Computed values

Ti2CrMo [P4/mmm]
functional: r2SCAN
volume per atom: 15.5 Å³/atom

LuNi₄Cu₃O₁₂ [Im-3]
functional: r2SCAN
volume per atom: 9.0 Å³/atom

Pb₃Se₄ [C2/m]
functional: PBEsol
volume per atom: 29.4 Å³/atom

1T-hafnium diselenide, uniaxially strained by +3% along [0001]
functional: optB88-vdW
volume per atom: 26.0 Å³/atom

La₂RuGa₁₀ [I4/mmm]
functional: PBEsol
volume per atom: 19.0 Å³/atom

Hg2Sn2SeTe3 [C2/m]
functional: r2SCAN
volume per atom: 29.1 Å³/atom

Mg8Pt4Pd2ZnCu [P2/m]
functional: PET-MAD-S 1.6 (machine-learned potential)
volume per atom: 15.6 Å³/atom

CsVS₂O₈ [C2/m]
functional: PBEsol
volume per atom: 15.4 Å³/atom

K₂CdSiTe₄ [I-42m], (110) in-plane biaxial strain of +3%
functional: r2SCAN
volume per atom: 35.1 Å³/atom

WCo₂Ni [P4/mmm]
functional: SevenNet-0 (machine-learned potential)
volume per atom: 11.8 Å³/atom

B2 TiAu, P = 7.5 GPa
functional: r2SCAN+rVV10
volume per atom: 16.4 Å³/atom
experimental value: TiAu (Pm-3m) at ambient pressure: volume = 17.23 Å³/atom (diffraction)

Ni₂AgCu₅ [C2/m], uniaxially strained by +3% along [001]
functional: PET-OMat-S (machine-learned potential)
volume per atom: 12.4 Å³/atom

spinel titanium disulfide
functional: SG4
volume per atom: 18.4 Å³/atom
experimental value: TiS2 (C2/m): volume = 39.12 Å³/atom (diffraction)

Zn5SeTe4 [I-4m2]
functional: PBEsol
volume per atom: 26.7 Å³/atom

BaSr₂ZnTe₄ [P2/m]
functional: PBEsol
volume per atom: 35.1 Å³/atom

Pb₄SSeTe₂ [P2/m]
functional: HSE06
volume per atom: 31.1 Å³/atom

CoPtNi₂Al₄ [I4mm]
functional: r2SCAN
volume per atom: 12.3 Å³/atom

CsRbBrI [P4/mmm], uniaxially strained by -1% along [100]
functional: optB88-vdW
volume per atom: 50.0 Å³/atom

wadsleyite (Mg2SiO4) [Imma], +3.6% biaxial strain in the (001) plane
functional: PET-OMAD-S (machine-learned potential)
volume per atom: 10.1 Å³/atom
experimental value: unstrained Mg2SiO4 (Imma): volume = 9.61 Å³/atom (diffraction)

Ti4InPbN2 [P-6m2], -1.2% biaxial strain in the (0001) plane
functional: PBEsol
volume per atom: 14.3 Å³/atom

Ti2CoAl5 [P4/mmm], at 1.5 GPa
functional: PBEsol
volume per atom: 14.4 Å³/atom

Ag₂MgI₄ [Cmmm]
functional: r2SCAN
volume per atom: 32.3 Å³/atom

W2FeB2 [P4/mbm], +1.5% uniaxial strain along [001]
functional: TPSS
volume per atom: 10.5 Å³/atom

TiSn₂S₃Se₃ [R3], uniaxially strained by -2% along [11-20]
functional: PET-OMat-S+D3(BJ) (machine-learned potential)
volume per atom: 22.8 Å³/atom

ordered W₀.₅Mo₀.₅Pt [Cmmm]
functional: PBEsol
volume per atom: 15.0 Å³/atom

CH₄N₂Se [P4/nmm]
functional: HSE06+D3
volume per atom: 12.2 Å³/atom

Sr₄Hf₃O₁₀ [I4/mmm]
functional: PBEsol
volume per atom: 14.2 Å³/atom

K₃AlF₆ (potassium hexafluoroaluminate) [I4/m]
functional: PET-MAD-S 1.6 (machine-learned potential)
volume per atom: 15.4 Å³/atom

AmO₂ (americium dioxide) [I4₁/amd]
functional: r2SCAN
volume per atom: 17.0 Å³/atom
experimental value: AmO2 (Fm-3m): volume = 12.95 Å³/atom (diffraction)

Ba₂BiSbO₆ [R-3], (0001) in-plane biaxial strain of +0.5%
functional: PBEsol
volume per atom: 15.6 Å³/atom
experimental value: unstrained Ba2BiSbO6 (R-3): volume = 15.66 Å³/atom (diffraction)

Pt₂Al₃ [P-3m1], uniaxially strained by +2.4% along [0001]
functional: PBEsol
volume per atom: 16.0 Å³/atom

GeC (germanium carbide) [R3m]
functional: PBEsol
volume per atom: 11.9 Å³/atom